Calculated properties

When PtAl7 (Fm-3m) is calculated with PET-OMat-S (machine-learned potential) (remark: without LO-TO splitting), the highest-frequency Γ mode without LO–TO splitting is 362 1/cm. When Ca2CdO3 (Immm) is calculated with optB88-vdW, the electron band mass is 0.35 m0. We ran DFT-PBEsol on BaSrPdZn (R3m) and found that its intrinsic resistivity at 300 K is 30.8 micro-ohm cm. When BaNi2P2 (I4/mmm) (at 1.5 gigapascals) is calculated with CHGNet 0.3.0 (machine-learned potential), the mean atomic volume is 18.1 Å³ per atom. We ran DFT-r2SCAN on InAl4N2P3 (R3m) (biaxially strained by +3% in the (10-10) plane) and found that its mean atomic volume is 17.9 Å³ per atom. When HfNiRhIn (F-43m) (using the HfRuRhIn cell parameters) is calculated with DFT-PBEsol (remark: without LO-TO splitting), the highest-frequency Γ mode without LO–TO splitting is 171 1/cm. We ran v2-sregTM on Ba2SrCu3O6 (C2/m) (remark: doubtful: the average over energy may be far from the value at the Fermi level itself, and can even change the other way) and found that its DOS near EF (about ±0.4 eV) is 0.216 states/eV per atom. We ran DFT-PBEsol on Ag3BiTe4 (I-42m) and found that its DOS near EF (about ±0.2 eV) is 0.577 states/eV per atom, its Hill shear modulus is 8.86 GPa, its Young's modulus (Voigt–Reuss–Hill average) is 24.99 GPa, its second-order elastic constant C11 is 54.65 GPa, its second-order elastic constant C12 is 43.39 GPa and its second-order elastic constant C13 is 42.65 GPa. When L12 TiIr3 (Pm-3m) (at 10 gigapascals) is calculated with vdW-DF2, the DOS near EF (about ±0.2 eV) is 0.776 states/eV per atom and the Fermi velocity averaged over the Fermi surface is 4.506 10⁵ m/s. When InAgCu2Sn8 (I4/mmm) is calculated with MACE-MPA-0 (machine-learned potential), the ΔEf is 0.06 eV atom⁻¹. We ran DFT-PBEsol on Pb3Sn2S3Se2 (R3m) (remark: without LO-TO splitting) and found that its highest-frequency Γ mode without LO–TO splitting is 226 1/cm. We ran rVV10 on YFAt2 (Cm) and found that its calculated band gap is 1.95 eV. When MoP (P-6m2) is calculated with GW (G₀W₀@PBEsol), the calculated band gap is 0.00 eV. In the lab, it shows a band gap of 0 eV (a metal, no gap). When TiNiGe (P4/nmm) is calculated with DFT-PBEsol, the DOS near EF (about ±0.2 eV) is 0.497 states/eV per atom, the Hill shear modulus is 82.58 GPa, the Young's modulus (Voigt–Reuss–Hill average) is 212.3 GPa, the second-order elastic constant C11 is 246.6 GPa, the second-order elastic constant C12 is 113.4 GPa and the second-order elastic constant C13 is 114.3 GPa. When YGaN2 (P2/m) is calculated with r²SCAN+D3(BJ)-ATM, the directionally averaged hole effective mass (harmonic mean) is 0.420 m0. We ran DFT-PBEsol on TiRhCoNi (Pmmm) and found that its net spin moment is 0.29 μ_B/atom. We ran DFT-r2SCAN on RbLiMgSe2 (I-4m2) and found that its calculated smallest direct gap is 3.374 eV. When Cr4N (Cmmm) (at 7.5 gigapascals) is calculated with MACE-MPA-0 (machine-learned potential) (remark: without LO-TO splitting), the highest-frequency Γ mode without LO–TO splitting is 644 1/cm. We ran HISS+SOC on Co2Sn3Pb (Fmm2) (at 2 gigapascals) and found that its calculated band gap is 0.00 eV. We ran DFT (LDA) on Ba2LaRuO6 (R-3) (remark: not the ground state) and found that its net spin moment is 0.28 μ_B/atom. When YScCuAg (F-43m) (on the lattice of YScAuAg) is calculated with DFT-r2SCAN, the average nearest-neighbour interatomic distance is 3.036 Å and the avg. NN distance at the Cu site (8 neighbors) is 3.036 Å. We ran AM05 on ordered Cd0.5Hg0.5BeTe2 (P3m1) and found that its electron band mass is 0.09 m0. We ran DFT (LDA) on Sc2Cd (Cmcm) (remark: doubtful: it includes the strain energy of another functional's geometry) and found that its ΔEf is -0.21 eV atom⁻¹. When Zn2Cd4SeTe5 (P3m1) (biaxially strained by +1.5% in the (0001) plane) is calculated with DFT-PBEsol, the mean atomic volume is 31.6 Å³ per atom.